Computed values

Within PBEsol, TiC$_2$ (titanium carbide) in #191 is found to have a formation energy per atom of 0.40 eV per atom.

rock-salt RbH in #225 was studied in PBE, where its atomic volume equals 27.7 Å3/atom. Experiment gives it a volume of 27.35 Å³/atom (298 K, diffraction).

NaAlGe (sodium aluminum germanide) in #129 was studied in revPBE+D3(BJ), where its N(E) within ~0.2 eV of E$_F$ equals 0.141 states/eV per atom.

fcc Pt ((001) in-plane biaxial strain of -1.5%) was studied in GFN1-xTB (tight binding), where its atomic volume equals 17.3 Å3/atom. When unstrained Pt (Fm-3m) is measured, the volume is 15.08 Å³/atom (diffraction).

α-Ti in P63/mmc was studied in LDA (remark: without LO-TO splitting), where its highest-frequency Γ mode without LO–TO splitting equals 211 cm^-1.

HfCo$_2$Si$_2$ (hafnium cobalt silicide) in #139 was studied in PET-OMAD-S (machine-learned potential), where its G$_{Hill}$ equals 103.2 GPa, its VRH-averaged elastic modulus E equals 262.0 GPa, its highest Γ-point phonon frequency of the simulation cell equals 527.6 cm^-1, its ν$_H$ equals 0.269, its speed of sound (longitudinal, polycrystalline) equals 6.015 km/s and its transverse sound velocity v$_t$ of the polycrystalline aggregate equals 3.383 km/s.

Ca6AsP2I3 in C2/m was studied in PET-OMAD-S (machine-learned potential), where its atomic volume equals 28.9 Å3/atom.

CoAl intermetallic in #166 was studied in PBEsol (remark: doubtful), where its N(E) within ~0.4 eV of E$_F$ equals 0.427 states/eV per atom.

Within PET-OMAD-S (machine-learned potential), half-Heusler ZrCoAs (remark: without LO-TO splitting) is found to have a highest-frequency Γ mode without LO–TO splitting of 251 cm^-1.

CsCl-type LaCd (at 2 GPa) was studied in PBEsol, where its unit cell dimension a equals 3.813 Å, its theoretical density equals 7.530 g cm⁻³, its mean nearest-neighbor separation equals 3.302 Å, its smallest first-neighbour distance of lanthanum equals 3.302 Å, its first-shell La bond distance (max.) equals 3.302 Å and its relative volume variation equals -3.605 %. As measured, LaCd (cubic, Pm-3m) at ambient pressure has a = 3.908 Å.

Within PET-OMat-S+D3(BJ) (machine-learned potential), zinc-blende GaAs in F-43m (at 1 GPa) is found to have a mean phonon thermal conductivity κ$_{ph}$ at a temperature of 300 K of 35.65 W/(m·K) and a direction-averaged lattice contribution to the thermal conductivity at room temperature with every element isotopically pure of 36.41 W/(m·K). Experimentally, GaAs (F-43m) at ambient pressure has a thermal conductivity of 0.46 W/(cm K), or 46 W/(m K) (high resistivity).

cubic BN was studied in PBE, where its m$_e$* equals 0.39 m0.

WRuSi (tungsten ruthenium silicide) in #216 was studied in r2SCAN, where its N(E) within ~0.2 eV of E$_F$ equals 0.112 states/eV per atom.

Within PBEsol, CaPb$_3$Te$_4$ (calcium lead telluride) in #221 is found to have a transverse sound velocity v$_t$ of the polycrystalline aggregate of 1.824 km/s and a θ$_D$ from the mean sound velocity of 188.2 K.

Within r²SCAN+D4, rock-salt MgO is found to have an atomic volume of 9.2 Å3/atom. In experiments on it, the volume is 9.28 Å³/atom (77 K, diffraction).

In$_4$As$_3$N in #215 was studied in PBEsol, where its speed of sound (longitudinal, polycrystalline) equals 4.135 km/s, its transverse sound velocity v$_t$ of the polycrystalline aggregate equals 2.068 km/s and its θ$_D$ from the mean sound velocity equals 237.8 K.